Computed values

Q: What does PBE+D3(BJ) give for orthorhombic AlB₅P₆ [Amm2, #38]?
A: The lattice parameter along the a axis is 6.830 Å, the cell parameter along the b axis is 3.280 Å, the unit-cell edge length c is 17.50 Å, the crystal density is 2.261 g cm⁻³ and the average distance from each atom to its closest neighbor is 1.882 Å.

Task: estimate the DFT-PBE result for an isolated sheet of ZrSnS₄ (uniaxial strain of +1% in the sheet plane, transverse to the shortest primitive vector).
Answer: lattice parameter along the a axis 3.672 Å, cell parameter along the b axis 6.541 Å, average distance from each atom to its closest neighbor 2.570 Å, thickness t measured between outermost atomic centres 2.916 Å, shortest S nearest-neighbour distance 2.566 Å and distance from S to its farthest first-shell neighbor 2.661 Å

Q: What does MACE-MPA-0 (machine-learned potential) give for tetragonal K₂TaNbO₆ [P4/mmm, #123]?
A: The V/N is 13.2 Å³/atom.

Q: What does DFT (LDA) give for cubic HfN [F-43m, #216] (remark: doubtful)?
A: The average Fermi velocity is 7.370 10⁵ m/s.

Task: estimate the DFT-r2SCAN result for orthorhombic AgLiTa₂O₆ [Cmmm, #65] (in the unit cell of NaLiTa₂O₆).
Answer: m_h* (harmonic average over directions) 0.935 m0

Task: estimate the DFT-PBEsol result for GeSi2N4 [P21/m] (+2% uniaxial strain along [010], other dimensions held).
Answer: average distance from each atom to its closest neighbor 1.757 Å, shortest Ge nearest-neighbour distance 1.833 Å and distance from Ge to its farthest first-shell neighbor 1.858 Å

Task: estimate the DFT-PBEsol result for rhombohedral ordered MnSe₀.₅Te₀.₅ [R3m, #160] (AFM, alternating (0001) planes).
Answer: crystal density 5.145 g cm⁻³ and average distance from each atom to its closest neighbor 2.481 Å

Task: estimate the DFT-PBEsol result for cubic CO₂ [Fd-3m, #227].
Answer: lowest Γ-point phonon frequency excluding acoustic modes (imaginary reported as negative) -406.4 cm^-1 and mean high-frequency relative permittivity 2.925

Task: estimate the DFT-PBE result for RbTlPtI6 [F-43m].
Answer: calculated E_g (direct) 0.203 eV

Q: What does DFT-PBE give for tetragonal Cr₃MnGaIn [P4mm, #99]?
A: The density of electronic states g(E) within roughly 0.2 eV on either side of the Fermi level is 0.871 states/eV per atom.

Task: estimate the DFT-PBEsol result for orthorhombic ordered Ge₀.₅Si₀.₅O₂ [C222₁, #20] (remark: without LO-TO splitting).
Answer: top zone-centre optical mode 1089 cm^-1

Q: What does TPSS give for rhombohedral CaFe₂TiO₆ [R3, #146] (remark: doubtful: it includes the strain energy of another functional's geometry)?
A: The ΔE_f is -2.18 eV atom⁻¹.

Q: What does PET-OMat-S+D3(BJ) (machine-learned potential) give for monoclinic ZrSSe [C2/m, #12] (uniaxially strained by -0.75% along [010])?
A: The lowest Γ-point phonon frequency excluding acoustic modes (imaginary reported as negative) is 68.49 cm^-1.

Task: estimate the PBE+D2 result for tetragonal ScNiO₃ [P4mm, #99].
Answer: density of electronic states g(E) within roughly 0.2 eV on either side of the Fermi level 0.292 states/eV per atom

Task: estimate the DFT-r2SCAN result for Li3TaO4 [Pmn21] (-0.5% uniaxial strain along [001]) (remark: doubtful).
Answer: m_h* (harmonic average over directions) 3.460 m0

Task: estimate the DFT (LDA) result for rhombohedral ordered Mg₀.₂Zn₀.₈S [R3m, #160] (pressure: 8 GPa).
Answer: relative volume change -7.960 %

Q: What does GFN1-xTB (tight binding) give for RuO2 [P42/mnm] (-2.4% biaxial strain in the (001) plane)?
A: The V/N is 10.2 Å³/atom.
In experiments on unstrained RuO2 (P42/mnm), the volume is 10.46 Å³/atom (diffraction).

Q: What does WC give for monoclinic RuPtGeSi [P2₁, #4]?
A: The calculated band gap is 0.00 eV.

Task: estimate the rigid-ion Morse (force field) result for orthorhombic ordered Zr₀.₅Ti₀.₅O₂ [Cmmm, #65] ((100) biaxial strain, ε = -1.6%).
Answer: elastic strain energy 9.327 meV atom⁻¹ and mean in-plane normal stress in the tension-positive convention -8.262 GPa

Q: What does DFT-PBEsol give for Zn2SSe [P3m1]?
A: The V/N is 20.8 Å³/atom.

Task: estimate the DFT-r2SCAN result for orthorhombic Sr₄Y₂Fe₂O₉ [Fmmm, #69].
Answer: largest atomic spin magnetic moment 3.540 Bohr magnetons

Q: What does DFT-PBEsol give for T′-La₂CuO₄ (uniaxially strained by +1.2% along [110]) (remark: doubtful)?
A: The average Poisson strain is -0.292 %.

Q: What does DFT-r2SCAN give for rhombohedral LiMoS₂ [R-3m, #166]?
A: The density of electronic states g(E) within roughly 0.2 eV on either side of the Fermi level is 0.574 states/eV per atom and the average Fermi velocity is 3.963 10⁵ m/s.

Task: estimate the DFT-PBEsol result for orthorhombic CsSnI₂Br [Imma, #74] (atomic ordering with C2/m symmetry).
Answer: crystal density 4.477 g cm⁻³, average distance from each atom to its closest neighbor 3.221 Å, lattice parameter along the a axis 8.419 Å, cell parameter along the b axis 12.29 Å and unit-cell edge length c 8.395 Å

Q: What does r2SCAN+rVV10 give for arsenolamprite (As) (remark: doubtful: it relaxed to a cell whose proportions differ from the given one's by over 8%)?
A: The Voigt–Reuss–Hill shear modulus is 18.06 GPa, the modulus of elasticity (Hill average) is 45.54 GPa and the Poisson's ratio (Hill) is 0.261.
In the lab, As (R-3m) shows a Young's modulus of 39 GPa.

Q: What does DFT-PBEsol give for KNaCr2Se4 [C2/m] (spins ferromagnetic)?
A: The largest atomic spin magnetic moment is 2.800 Bohr magnetons.

Task: estimate the DFT (LDA) result for rhombohedral Hf₂IrAgSn₂ [R3m, #160] (uniaxially strained by +0.8% along [1-100]).
Answer: average Poisson strain -0.230 %

Q: What does Vashishta (force field) give for hexagonal SiO₂ [P6₂22, #180] (pressure: 10 GPa)?
A: The V/N is 11.5 Å³/atom.
In the lab, SiO2 (P6222) at ambient pressure shows a volume of 13.23 Å³/atom (diffraction).

Q: What does PET-OMat-S+D3(BJ) (machine-learned potential) give for wolframite-type MgWO₄ [P2/c, #13]?
A: The V/N is 11.2 Å³/atom.
Measurements on it find a volume of 10.98 Å³/atom (diffraction).

Task: estimate the rev-vdW-DF2 result for VReSe4 [P-6m2].
Answer: crystal density 7.714 g cm⁻³, average distance from each atom to its closest neighbor 2.508 Å, lattice parameter along the a axis 3.337 Å, unit-cell edge length c 12.35 Å and avg. NN distance at the V site (6 neighbors) 2.489 Å

Task: estimate the PET-OMat-S (machine-learned potential) result for Ba2AsTaS6 [R-3] (remark: without LO-TO splitting).
Answer: top zone-centre optical mode 389 cm^-1

Task: estimate the PET-MAD-S 1.6 (machine-learned potential) result for trigonal PdPtSbBi [P3m1, #156].
Answer: ΔE_f -0.36 eV atom⁻¹